Compound; Symmetry; experiment; Functional; Result
hexagonal SbCu; P6_3/mmc; -; PET-OMat-S (machine-learned potential); average volume per atom 19.7 Å³ per atom
hexagonal BaAg2; P6/mmm; BaAg2 (Imma): volume 28.16 Å³/atom (diffraction); HSEsol; average volume per atom 29.2 Å³ per atom
BaTi2O5; C2; a = 16.909, b = 3.937, c = 9.419 Å (single crystal, on the paper's own axes), density 5.2 g/cm³ (monoclinic, single crystal); DFT-HSE06; "a-axis lattice constant 16.85 Å; cell parameter along the b axis 3.913 Å; cell parameter along the c axis 9.492 Å; density 5.113 g cm⁻³; avg. NN distance rNN 1.939 Å; interaxial angle β in the conventional cell 102.9 deg"
rhombohedral Li2AuInCl6; R3; -; DFT-PBEsol; bulk elastic modulus 24 GPa